According to mBEEF, ordered Ni<sub>3</sub>Si<sub>0.5</sub>Ge<sub>0.5</sub> (P4/mmm) (P4/mmm-ordered, unlike-pair fraction 33%) (remark: doubtful: it includes the strain energy of another functional's geometry) has a relative energy vs. Fm-3m ordering of -6.286 meV/atom. At the PBEsol+D3(BJ) level, La<sub>2</sub>PbI<sub>2</sub> (R-3m) ((001) biaxial strain, ε<sub>∥</sub> = +1%, ε<sub>⊥</sub> = 0) shows an electron effective mass m* of 0.36 mₑ. According to r2SCAN, YNiGe<sub>2</sub> (Cmcm) has a maximum distance from Ge to its first-shell neighbors of 2.491 Å. At the HSE06 level, ordered Mg<sub>0.8</sub>Zn<sub>0.2</sub>S (R3m) (at the lattice parameters of Mg<sub>4</sub>ZnSe<sub>5</sub>) shows a theoretical smallest direct gap of 3.245 eV. At the PBEsol level, SrTi<sub>3</sub>O<sub>7</sub> (P2<sub>1</sub>/m) (-2% strain applied along the [100] axis) shows an atomic volume of 12.0 A^3/atom. At the LDA level, A15 V<sub>3</sub>Pb shows an atomic volume of 14.7 A^3/atom. As measured, it has a volume of 15.04 Å³/atom (diffraction). At the HSE06 level, LaGaO3 (Pm-3m) shows a threshold energy for strong absorption (10 per micrometer) of 5.623 eV, a reflectance at 589 nm of 14.01 %, an optical constant n at 589 nm of 2.196, an extinction coefficient at 589 nm of 0.000, an optical constant n at 193 nm of 2.982 and an extinction coefficient at 193 nm of 0.819. At the r2SCAN level, Ta<sub>2</sub>W<sub>3</sub>Pb (Cmmm) shows a ΔE<sub>f</sub> of 0.38 eV/atom. According to HSE06+D3(BJ), Cu2MoCl6 (R-3) (+1.5% biaxial strain in the (0001) plane, other dimensions held) has a maximum local spin moment of 1.786 μ_B. At the MACE-MPA-0 (machine-learned potential) level, NpSe<sub>2</sub> (P4/nmm) shows an elastic stiffness c44 of 37.57 GPa, a ν<sub>H</sub> of 0.307, a polycrystalline P-wave velocity of 3.509 km s⁻¹, an aggregate shear-wave velocity V<sub>S</sub> of 1.852 km s⁻¹ and a Debye temperature from elastic wave velocities of 216.2 K. According to evGW0@PBEsol, B8P6SbAs (Amm2) (-1.2% uniaxial strain along [001]) has a theoretical smallest direct gap of 1.608 eV. According to rev-vdW-DF2, C8H6O4 (P-1) has a theoretical smallest direct gap of 2.616 eV. According to HSE06+D3, C<sub>8</sub>H<sub>8</sub>N<sub>18</sub>O<sub>8</sub> (P-1) (-1% biaxial strain parallel to (001)) has a theoretical bandgap energy of 2.96 eV. According to MACE-MPA-0 (machine-learned potential), Gd2C (R-3m) (-1% uniaxial strain along [0001]) has a strain energy of 0.414 meV/atom and a σ<sub>uniaxial</sub> (tensile > 0) of -0.562 GPa. According to PBEsol, IrCu15 (P-6m2) has a lowest zone-center optical phonon frequency (negative if imaginary) of 73.30 1/cm. At the HSE06 level, ScGa<sub>2</sub> (Cmcm) shows a density of states N(E) averaged over approximately E<sub>F</sub> ± 0.2 eV of 0.425 states/eV per atom. According to LDA, C<sub>3</sub>H<sub>9</sub>ClSi (P2<sub>1</sub>/m) (strained +5.4% in shear between [001] and [010]) has an electron effective mass m* of 0.55 mₑ. According to LDA, In<sub>2</sub>O (R-3m) has a density of states N(E) averaged over approximately E<sub>F</sub> ± 0.2 eV of 0.198 states/eV per atom. At the PBEsol level, BaSc<sub>2</sub>FeO<sub>6</sub> (R-3) shows an atomic volume of 13.0 A^3/atom. At the r2SCAN level, Ba2SrI6 (P-62m) shows an atomic volume of 41.0 A^3/atom. According to SCAN+rVV10, LaAlPAs (Cm) has a ΔE<sub>f</sub> of -0.95 eV/atom. According to PBEsol+DMFT, Cu<sub>6</sub>BiSbSe<sub>8</sub> (Amm2) (+2.4% biaxial strain parallel to (001)) (remark: doubtful: differences from other cells or methods may come from unequal k-meshes, smearings or other settings) has a maximum long-time d-shell magnetic moment in the paramagnetic phase of 0.007 μ_B, a max. instantaneous d moment of 0.328 μ_B and a quasi-particle mass in units of the bare band mass of 1.000. According to PBEsol, NaCuMnTeSe (P3m1) has an a of 4.163 Å, a cell length c of 22.30 Å, a mass density of 5.180 g cm⁻³ and a mean distance to the closest neighbouring atom of 2.643 Å. According to r2SCAN, BaYLiSSe<sub>2</sub> (Cmcm) (at the lattice parameters of BaScLiSSe<sub>2</sub>) has a hole conductivity effective mass (directional harmonic mean) of 0.491 mₑ.